Computed values

According to PBE+D3(BJ), an atomically thin sheet of monoclinic BiSbTe3 (Cm) (layer count 1) has a ΔH_f of -0.09 eV/atom.

At the r2SCAN+rVV10 level, an atomically thin sheet of monoclinic WMoSeTe3 (Pm) (layer count 1) (remark: doubtful: it includes the strain energy of another functional's geometry) shows a ΔH_f of -0.22 eV/atom.

According to r2SCAN meta-GGA, hexagonal GeTe (P6_3/mmc) (remark: doubtful: it includes the strain energy of another functional's geometry) has a ΔH_f of 0.07 eV/atom. Experimentally, GeTe (R3m) has a formation enthalpy of -33.4 kJ/mol (298 K).

At the r2SCAN meta-GGA level, tetragonal ZrNi4As2 (P4_2/mnm) (remark: doubtful: it includes the strain energy of another functional's geometry) shows a ΔH_f of -0.57 eV/atom.

At the WC level, hexagonal Sr2AlInSn2 (P6_3mc) (remark: doubtful: it includes the strain energy of another functional's geometry) shows a ΔH_f of -0.52 eV/atom.

At the DFT (PBE) level, trigonal Al2NP (P3m1) shows a ΔH_f of -0.67 eV/atom.

According to MACE-MPA-0 (machine-learned potential), monoclinic CoAl2 (P2/m) has a ΔH_f of -0.34 eV/atom.

According to PET-MAD-S 1.6+D3(BJ) (machine-learned potential), monoclinic HfGeSi4N8 (Pm) has a ΔH_f of -1.15 eV/atom.

According to rSCAN, Cs2ScTlCl6 (Fm-3m) (remark: doubtful: it includes the strain energy of another functional's geometry) has a ΔH_f of -2.17 eV/atom.

According to DFT (PBE), tetragonal ZrO2 (remark: doubtful: it includes the strain energy of another functional's geometry) has a ΔH_f of -3.39 eV/atom. In the lab, ZrO2 (baddeleyite, P21/c) shows a formation enthalpy of -1100.6 kJ/mol.

At the MACE-MPA-0 (machine-learned potential) level, monoclinic ScAlGa2O6 (Cm) shows a ΔH_f of -2.64 eV/atom.

According to PBE+D3(BJ), an atomically thin sheet of rhombohedral Tl2O (R-3m) (layer count 1) (remark: doubtful) has a ΔH_f of -0.48 eV/atom.

According to RPBE, WSiO4 (I41md) (remark: doubtful: it includes the strain energy of another functional's geometry) has a ΔH_f of -1.81 eV/atom.

At the DFT (PBEsol) level, tetragonal Ti2HfCN2 (I4/mmm) shows a ΔH_f of -1.58 eV/atom.

At the DFT (PBEsol) level, cubic Si7C (P-43m) shows a ΔH_f of 0.17 eV/atom.

At the DFT (PBEsol) level, tetragonal Hf2Nb2C2PN (I4/mmm) shows a ΔH_f of -0.86 eV/atom.

At the PET-OMat-S (machine-learned potential) level, orthorhombic Zn3CdAs8 (C222) shows a ΔH_f of -0.06 eV/atom.

At the vdW-DF2 level, trigonal In9Al2GaSe12 (P31m) (remark: doubtful: it includes the strain energy of another functional's geometry) shows a ΔH_f of -0.53 eV/atom.

At the PBE+D3 level, CdCl2-type CdBr2 shows a ΔH_f of -1.05 eV/atom. In the lab, it shows a formation enthalpy of -314 kJ/mol (298 K).

At the DFT (PBEsol) level, trigonal Cs3CdPb2F9 (P-3m1) shows a ΔH_f of -2.49 eV/atom.

At the DFT (PBE) level, rhombohedral In2GaAl2Sb5 (R3m) shows a ΔH_f of -0.13 eV/atom.

At the PET-OMat-S (machine-learned potential) level, cubic Li3GdAg4 (Im-3m) shows a ΔH_f of -0.14 eV/atom.

According to DFT (PBEsol), anti-CdI2-type Ag2O (remark: doubtful: it includes the strain energy of another functional's geometry) has a ΔH_f of 0.00 eV/atom. As measured, Ag2O (phase not stated) has a formation enthalpy of -31 kJ/mol, or -0.107 eV/atom (from decomposition to the elements).

At the DFT-LDA level, orthorhombic Sb2S3 (Pnma) (remark: doubtful: it includes the strain energy of another functional's geometry) shows a ΔH_f of -0.37 eV/atom. Experimentally, it has a formation enthalpy of -36 kcal/mol (298 K).

According to DFT (PBEsol), CdMnTe2 (P-3m1) (remark: not the ground state; doubtful: it includes the strain energy of another functional's geometry) has a ΔH_f of -0.08 eV/atom.

At the r2SCAN meta-GGA level, NbSb3O10 (Cm) (remark: doubtful: it includes the strain energy of another functional's geometry) shows a ΔH_f of -1.76 eV/atom.

According to rev-vdW-DF2, an atomically thin sheet of rhombohedral GeBi2Te4 (R3m) (layer count 1) has a ΔH_f of -0.12 eV/atom.

According to DFT (PBEsol), tetragonal Co2ZnSn (P4/mmm) (remark: doubtful) has a ΔH_f of 0.04 eV/atom.

At the DFT (PBEsol) level, CaMg2 (P63/mmc) shows a ΔH_f of -0.11 eV/atom. Experiment gives it a formation enthalpy of -40.18 kJ/mol (calorimetry).

At the DFT (PBE) level, Ca3BN3 (P4/mmm) shows a ΔH_f of -1.09 eV/atom.

According to DFT-LDA, monoclinic Hf3TiS8 (P2/m) (remark: doubtful: it includes the strain energy of another functional's geometry) has a ΔH_f of -1.74 eV/atom.

At the DFT (PBE) level, hexagonal Pd4GeSi (P-6) shows a ΔH_f of -0.62 eV/atom.